crystal; space group; system; functional; remark; result; observed
Pb2NbSnO6; Pmm2; -; MACE-MPA-0 (machine-learned potential); without LO-TO splitting; highest-frequency Γ mode without LO–TO splitting 797 cm-1; -
Pb3Hg3Zn2Se8; Cmm2; -; PBEsol; -; volume per atom 30.4 A^3/atom; -
La2WO6; P212121; +1% uniaxial strain along [010]; r²SCAN; -; "largest La–ligand distance in the first coordination shell 2.691 Å; ⟨ε⊥⟩ -0.286 %"; -
GaNbC2; P6_3mc; -; PET-OMat-S (machine-learned potential); -; "single-crystal elastic constant C44 36.60 GPa; νH 0.343; longitudinal sound velocity vl (polycrystalline) 6.179 km s⁻¹; polycrystalline shear wave velocity 3.021 km s⁻¹; Debye temperature derived from elastic moduli 420.8 K"; -
ZnTe; -; P = 2 GPa; RPBE+D3; -; calculated VBM–CBM gap 1.44 eV; ZnTe (F-43m) at ambient pressure: band gap 2.26 eV
B3P2Sb; Imm2; -; revPBE+D3(BJ); -; bulk modulus B 149 GPa; -
BaSb2O6; P-31m; -1.2% equibiaxial strain in (0001); PW91; -; volume per atom 16.5 A^3/atom; unstrained BaSb2O6 (P-31m): volume 15.59 Å³/atom (294 K, diffraction)
Al2Sc3N5; R-3m; -; PBEsol; -; E_form -1.74 eV/atom; -
YAlTaNbO8; P2; +1% uniaxial strain along [010]; PBE; -; "lattice parameter a 4.806 Å; b lattice parameter 5.788 Å; c-axis lattice parameter 5.097 Å; crystal density 6.065 g/cc; average nearest-neighbor distance 1.939 Å; shortest Y–neighbor distance in the first coordination shell 2.182 Å"; -
Al2AsSb; R3m; [0001] axis strained uniaxially by -1.5%; PBEsol; -; volume per atom 25.8 A^3/atom; -
Hf2GeO6; P-3m1; -; HSE06@PBE; -; calculated direct band gap 3.839 eV; -
SnSi3O8; C2/m; +4.5% shear strain between [100] and [010]; PBE; -; "direction-averaged hole mass mh (harmonic mean) 1.383 m_e; strain energy 9.586 meV per atom; stress in shear 7.530 GPa"; -